DFT results

SnSSe (No. 12), two-dimensional (2D) nanosheet, 2L / PBE+D3(BJ) / cleaving energy: 0.4 J m-2
KSc3VP4 (No. 215), point defect v_K^{×}, relative to the pure elements, supercell of 36 atoms / PET-OMAD-S (machine-learned potential) / formation energy: 2.0 eV
ordered In0.5Ga0.5S (No. 160), two-dimensional (2D) nanosheet, 4L / DFT (LDA) (remark: doubtful) / electron affinity: 4.2 eV
(11-20)-oriented ordered Mg0.5Hg0.5Te surface (No. 160), 6.9 Å thick / DFT-PBEsol / electron affinity: 4.0 eV
Sb, (0001) film, about 15 Å thick, with Bi for the outermost Sb / DFT-PBEsol / average nearest-neighbour interatomic distance: 2.949 angstrom / z_max − z_min of the atomic positions: 12.72 angstrom / nearest-neighbor distance between a substituted site and the rest of the film: 2.973 angstrom
ordered Ga0.5Al0.5Sb (No. 160) / DFT-PBE (remark: doubtful: it includes the strain energy of another functional's geometry) / formation enthalpy: -0.2 eV per atom
(100)-oriented ordered Ni2Ge0.5Si0.5 surface (No. 31), 5.6 Å thick / DFT (LDA) (remark: doubtful: it includes the strain energy of another functional's geometry) / γ_surf: 2.3 J m-2
BeZnSe2 (No. 156), point defect Be_Zn^{×}, cell size N_atoms = 36 / rVV10 / calculated largest energy gap near the Fermi level: 2.257 eV / calculated electronic gap between occupied and empty levels: 2.257 eV
C40 NbSi2 / DFT (r2SCAN) / mean density of states in a window of roughly ±0.2 eV centred on EF: 0.327 states/eV per atom
Ba4ZrTiSn2O12 (I4/mmm) / DFT-PBE / atomic volume: 14 Å^3/atom
low quartz (SiO2), (0001) slab, 9.1 Å thick / PBE0@PBE / calculated energy gap: 6.5 eV; vs experimental value: SiO2 (P3221): optical gap 8.5 eV (the onset of absorption, not the exciton's peak, at 80 K, by optical absorption, on a single crystal)
WSSe (No. 156), point defect Sb_Se (site 2 of 4), 1 of 12 replaced / PBE+D3(BJ) / ΔE_sub: 2.2 eV
W2SSe3 (Pmc21), sheet, 2 layers / PET-OMat-S+D3(BJ) (machine-learned potential) / cleaving energy: 0.6 J m-2
TiN / DFT-PBE / mean density of states in a window of roughly ±0.4 eV centred on EF: 0.397 states/eV per atom
As4S2OSe3, two-dimensional (2D) nanosheet / DFT-PBE (remark: doubtful) / ionization potential: 5.2 eV
MgV2O6 (No. 38), point defect v_O^{×} (3-fold site), relative to the pure elements, supercell of 36 atoms / DFT-PBEsol / formation energy: 3.8 eV